Simulation summary

Within PBE, BePdF6 (R-3, No. 148) (remark: doubtful) is found to have a CBM effective mass of 3.46 m_0.
Within LDA, La3Ti2AlO9 (P4/mmm, No. 123) ((100) biaxial strain, ε∥ = +2%, ε⊥ = 0) is found to have a computed Eg of 0.0 eV.
Within PBEsol, RuNiSi4 (R-3m, No. 166) is found to have an average volume per atom of 14 Å3/atom.
Within PBEsol, a freestanding sheet of CrPS4 is found to have an ionization potential of 5.6 eV.
Within LDA, a sheet of ReSTe is found to have an average DOS within approximately ±0.2 eV of the Fermi level of 0.864 states/eV per atom.
Zn3Sb2 (Pn-3m, No. 224) was studied in PET-OMAD-S (machine-learned potential), where its heat of formation equals 0.2 eV per atom. Experiment gives Zn3Sb2 (phase not stated) a formation enthalpy of -30.5 kJ/mol (298 K).
ordered In0.75Ga0.25As (Pmmm, No. 47) (at 3 GPa) was studied in PBEsol, where its a-axis length equals 3.820 angstrom, its lattice constant b equals 4.055 angstrom, its unit cell dimension c equals 10.80 angstrom, its mass density equals 7.083 g/cc, its mean nearest-neighbour distance equals 2.809 angstrom and its avg. 1NN shell distance (As site) equals 2.836 angstrom.
PbGeMoO6 (P312, No. 149) was studied in PET-MAD-S 1.6 (machine-learned potential), where its bulk modulus K equals 104 GPa.
Within PET-OMat-S+D3(BJ) (machine-learned potential), ordered GaSb0.5As0.5 (P3m1, No. 156) (P3m1 ordering, 38% unlike pairs) is found to have an average volume per atom of 26 Å3/atom.
δ-MoN (P63mc) (+0.8% biaxial strain in the (0001) plane) was studied in LDA, where its average DOS within approximately ±0.4 eV of the Fermi level equals 0.379 states/eV per atom.
Zr2HfC3 (P-3m1, No. 164) was studied in r2SCAN+rVV10, where its average DOS within approximately ±0.2 eV of the Fermi level equals 0.127 states/eV per atom.
AlB5N3P3 (C2, No. 5) was studied in PET-OMat-S+D3(BJ) (machine-learned potential), where its average volume per atom equals 15 Å3/atom.
TaSi4C5 (P3m1, No. 156) (-1.5% equibiaxial strain in (0001)) was studied in rev-vdW-DF2, where its average DOS within approximately ±0.2 eV of the Fermi level equals 0.308 states/eV per atom.
Be2AlN2Cl (P-6m2, No. 187) was studied in PBE, where its lowest optical-branch frequency at the BZ center (negative for an imaginary mode) equals -132.7 cm-1, its orientationally averaged electronic relative permittivity εr,∞ equals 5.106, its n_avg (long-wavelength limit, mean over directions) equals 2.260 and its optical birefringence (extraordinary minus ordinary) equals 0.105.
Within PBE, a freestanding sheet of MoO2Br2 (+1% in-plane biaxial strain) is found to have a mean nearest-neighbour distance of 2.029 angstrom, a height difference Δz between the highest and lowest atoms of 4.816 angstrom and a shortest Mo–neighbor distance in the first coordination shell of 1.731 angstrom.
HfVN2 (P-6m2, No. 187) was studied in PET-OMat-S (machine-learned potential) (remark: without LO-TO splitting), where its top zone-centre optical mode equals 664 cm-1.
Within PBE, Sc2BiAlO6 (R3) is found to have an a-axis length of 5.394 angstrom, a unit cell dimension c of 14.57 angstrom, a mass density of 5.724 g/cc and a mean nearest-neighbour distance of 2.021 angstrom.
γ-CuBr (uniaxially strained by +1.6% along [110]) was studied in PBEsol, where its strain energy equals 0.597 meV per atom and its uniaxial stress (tension positive) equals 0.590 GPa.
PtAgCu4 (Pm, No. 6) (-0.5% equibiaxial strain in (001)) was studied in PBEsol, where its computed Eg equals 0.0 eV.
Within vdW-DF2, NaVO2 (C2/m) is found to have a magnetic moment per atom of 0.0 Bohr magnetons per atom.
PbSi4Ge5 (I-4m2) (-2% biaxial strain in the (001) plane) was studied in r2SCAN (remark: doubtful: the gap is so narrow that the bands may be crossed or inverted), where its computed lowest direct bandgap equals 0.262 eV.
YAlO3 (R-3c, No. 167) (-1% equibiaxial strain in (0001)) was studied in PET-MAD-S 1.6 (machine-learned potential), where its average volume per atom equals 10 Å3/atom. When unstrained YAlO3 (P63/mmc) is measured, the volume is 12.34 Å³/atom (diffraction).
In2GaAlO6 (R3, No. 146) was studied in HSE06@PBE, where its computed Eg equals 3.7 eV.
VWN2 (Imm2) (-3% uniaxial strain along [100]) was studied in r2SCAN+rVV10, where its average DOS within approximately ±0.2 eV of the Fermi level equals 0.484 states/eV per atom and its mean Fermi speed equals 4.291 10⁵ m/s.
VFe5Co4 (P4/mmm) was studied in revPBE (remark: doubtful), where its magnetic moment per atom equals 1.8 Bohr magnetons per atom.
Within PET-OMat-S (machine-learned potential), PbGe (F-43m, No. 216) is found to have an average volume per atom of 34 Å3/atom.
Sb2Sn2O7 (Fd-3m) was studied in MACE-MPA-0 (machine-learned potential) (remark: without LO-TO splitting), where its top zone-centre optical mode equals 693 cm-1.
GeSi5 (P31m) was studied in GW (G₀W₀@PBE), where its computed lowest direct bandgap equals 1.319 eV.
TiMoS2Se2 (P3m1, No. 156) was studied in PBE+D3(BJ), where its average volume per atom equals 19 Å3/atom.
Within PBE, PbZrO3 (P4mm, No. 99) is found to have a CBM effective mass of 0.32 m_0.
Within PET-OMat-S (machine-learned potential), MoPt (P-6m2, No. 187) (-2% equibiaxial strain in (0001)) is found to have a lowest optical-branch frequency at the BZ center (negative for an imaginary mode) of 142.8 cm-1.
Mn2AuIn (P4/mmm, No. 123) was studied in PBE (remark: doubtful: it includes the strain energy of another functional's geometry), where its heat of formation equals 0.1 eV per atom.